First-principles data

monoclinic AgBSe2 (Cc) by N12-SX -> calculated smallest direct gap 2.331 eV
Bi3InSe3Te3 (R3m) by HSE06+D3(BJ) -> calculated smallest direct gap 1.007 eV
trigonal NaIrTe2 (P-3m1) by GGA-PBEsol -> calculated smallest direct gap 0.680 eV
tetragonal SrCaW2O8 (I-4) by DD-r2SCANH -> calculated smallest direct gap 7.287 eV
rhombohedral BaHgS2 (R-3m) by GW (G₀W₀@r2SCAN) -> calculated smallest direct gap 4.858 eV
hexagonal TiSiC2 (P63mc), -1.5% (10-10) biaxial strain by GGA-PBEsol -> calculated smallest direct gap 0.962 eV
tetragonal CO2 (P42/mnm), under 4 GPa pressure by r2SCANh -> calculated smallest direct gap 8.938 eV
zinc-blende BN by DD-RSH-CAM -> calculated smallest direct gap 11.93 eV [experiment: BN (hexagonal (layered), P63/mmc): smallest direct gap = 6.42 eV (film, 300 K, photocurrent excitation spectroscopy)]
orthorhombic K4SiGeP4 (I222), uniaxial strain ∥ [001]: -1% by GGA-PBEsol -> calculated smallest direct gap 1.393 eV
orthorhombic Rb4AuCl3 (Cmmm) by r2SCAN0 -> calculated smallest direct gap 4.943 eV
rhombohedral In3Ga2P2As3 (R3m) by HSE -> calculated smallest direct gap 0.677 eV, hole mass (harmonic mean over directions) 0.129 m_e
rhombohedral CaCdSe2 (R-3m) by GLLB-SC -> calculated smallest direct gap 3.034 eV
SrAuO2 (C2/m) by LMBJ -> calculated smallest direct gap 2.264 eV
Ag2CdGeS4 (I-4), on the lattice of Ag2ZnGeS4 by HSE -> calculated smallest direct gap 2.103 eV [experiment: unstrained Ag2CdGeS4 (Pna21): band gap = 2.32 eV (UV/vis/NIR diffuse reflectance)]
cubic Mg4TeSe3 (Pm-3m), -1% (111) biaxial strain by r²SCAN -> calculated smallest direct gap 1.818 eV
monoclinic AlNbO4 (P2/c), +2% (100) biaxial strain by GW (G₀W₀@PBEsol) -> calculated smallest direct gap 4.897 eV